Computed values

1. GeO6SrTe [No. 149], compare: elements: RPBE V_RPBE 14.45 A^3/atom, ΔE_f (RPBE) -1.617 eV/atom [experiment: volume = 13.34 Å³/atom (diffraction)]